Computed values

- tetragonal NbRhCoAl [P4mm, #99]: PBEsol elastic stiffness coefficient c13 168.2 GPa, elastic stiffness coefficient c33 328.3 GPa, elastic stiffness coefficient c44 126.8 GPa, direction-averaged Drude plasma frequency 5.352 eV, ħω_p,ab 5.361 eV, ρ0λ averaged over transport directions 8.736 10⁻¹⁶ Ω m²
- tetragonal Sb2GaP2As [I-4m2, #119]: PET-MAD-S 1.6 (machine-learned potential) heat of formation 0.20 eV per atom
- rutile ZnF2 [P4_2/mnm, #136], under biaxial strain of +2% in the (001) plane: PBEsol E_strain 3.133 meV atom⁻¹, average in-plane stress (σxx + σyy)/2 (tensile > 0) 2.549 GPa
- rutile-type IrO2, pressurized to 9 GPa: LDA cell volume per atom 10.1 A^3/atom [experiment: IrO2 (P42/mnm) at ambient pressure: volume 10.68 Å³/atom (diffraction)]
- MgO [Fm-3m], -1% biaxial strain in the (111) plane: PBEsol lowest zone-centre optic mode frequency (negative when imaginary) 407.8 cm⁻¹
- cubic TiNb [Pm-3m, #221]: r2SCAN heat of formation 0.10 eV per atom
- cubic Nb [Im-3m, #229]: PBEsol average DOS within approximately ±0.2 eV of the Fermi level 1.490 states/eV per atom, avg. Fermi velocity vF 5.674 10⁵ m/s, Voigt–Reuss–Hill shear modulus 25.30 GPa, VRH Young's modulus 72.56 GPa, elastic stiffness coefficient c11 257.5 GPa, elastic stiffness coefficient c12 146.0 GPa [experiment: shear modulus 36.94 GPa (298 K, quasi-isotropic), Young's modulus 105 GPa (293 K, isotropic aggregate), C11 236 GPa (bcc, single crystal), C12 134 GPa (single crystal, 300 K)]
- tetragonal BaZn2Si2 [I4/mmm, #139]: r2SCAN average DOS within approximately ±0.2 eV of the Fermi level 0.159 states/eV per atom